Calculated properties

* MgMnC2N4 [R-3m]: r²SCAN incompressibility 105 GPa
* Ga2Co4O9 [P-3c1]: r²SCAN crystal density 6.49 g/cm³, E_compound − E_competing phases 49 meV/atom, energy of cohesion 4.87 eV atom⁻¹
* NaV2Co2Sb3 [P3m1]: r²SCAN rigidity modulus 35 GPa, Young modulus 90 GPa
* sodium phosphide [P2_13], spin-unpolarized: r²SCAN cell volume per atom 21 A^3/atom [measured: Na3P (P63/mmc): volume = 23.32 Å³/atom (165 K, diffraction)]
* CaZn2Ti2Ta2O12 [P-1]: HSE06 cell volume per atom 12 A^3/atom
* Nd2O3 [P-3m1]: HSE06 (remark: 4f levels left out) calculated smallest direct band-gap energy Eg,dir 5.66 eV, calculated Eg (with SOC) 5.25 eV [measured: band gap = 4.4 eV (optical measurement); Nd2O3 (C-form, Ia-3): optical gap = 4.0 eV (film, 298 K, UV absorption edge)]
* theta-copper dialuminide, spin-orbit: if heavy: r²SCAN electrical resistivity of a square nanowire 8 nm wide at room temperature (r2SCAN, with any SOC correction) 13.6 μΩ·cm
* IrRhTiHfLi2GeSi [R3m], temperature: 300: r²SCAN c-axis lattice thermal conductivity at room temperature from the Boltzmann transport equation with r2SCAN 7.43 W m⁻¹ K⁻¹
* Rh3NiNd2Ge4 [P-4m2], (103)-oriented surface, spin-unpolarized: r²SCAN E_surf 1.2 J m⁻²
* BiOF [Pnma]: r²SCAN net magnetic moment μ 0.0 μB/atom
* Nb2MgSi2 [P4/mbm], (221)-oriented surface: r²SCAN E_vac − EF 4.2 eV
* Ta2O3F3 [I2_13], (100)-oriented surface: r²SCAN E_surf 0.9 J m⁻²
* La2CaC6 [P2_1/c]: HSE06 calculated Eg 2.2 eV
* GaSi4C4N [R3m]: HSEsol calculated smallest direct band-gap energy Eg,dir 4.22 eV, crystal density 3.92 g/cm³, E_compound − E_competing phases 37 meV/atom
* SmMoO3 [R-3]: r2SCAN+U heat of formation -2.8 eV atom⁻¹
* Bi2InLa [P2_1/m], spin-orbit: if heavy: the Boltzmann equation for a metal (r2SCAN, scaled by Ziman's formula, with PBEsol's spin-orbit correction) phonon-limited resistivity at 77 K from the Ziman formula (r2SCAN, including any spin-orbit correction) 11.03 μΩ·cm
* Th3InN5 [P4/ncc]: r2SCANh high-frequency relative permittivity 7.45, lowest zone-centre optical mode frequency -53 cm⁻¹, wavenumber of the highest vibrational mode at the Brillouin zone center with TO–LO splitting 722 cm⁻¹
* Sn3Zn6Nd2 [P-62m]: r²SCAN cell volume per atom 21 A^3/atom
* Sr2CdIrO6 [P21/c], (010) surface: r²SCAN (remark: perhaps lowered by a distortion) E_surf 1.1 J m⁻²
* Mg2TeBr2 [R3m]: HSE06+D3 calculated smallest direct band-gap energy Eg,dir 2.80 eV, crystal density 4.37 g/cm³, E_compound − E_competing phases 47 meV/atom
* AuPd3O4 [Cmmm]: r²SCAN maximum local magnetic moment 0.34 Bohr magnetons, magnetization 0.00 T, magnitude of the spin polarization at the Fermi level 0.00 %, ferromagnetic stabilization energy relative to the lowest competing magnetic order -22 meV per magnetic atom
* La3Cu3Sb4 [I-43d]: r²SCAN crystal density 7.52 g/cm³, E_compound − E_competing phases -6 meV/atom, energy of cohesion 4.31 eV atom⁻¹
* IrFe3YAs12 [R-3]: PBEsol cell volume per atom 17 A^3/atom
* Re4W3Al4NaO27 [Pmc2_1], wavelength: 633, thickness: 10: r²SCAN CIELAB chroma 42, flat-surface solar absorptance 48 %, visible light transmission (VLT) at 10 nm film thickness 96 %, bandwidth of hyperbolic dispersion 0.88 eV, reflectance contrast between polarisations at 633 nm 62 points, volume-normalized absorption cross-section of a small spherical particle in water, averaged over λ = 400–700 nm 10.9 μm² per μm³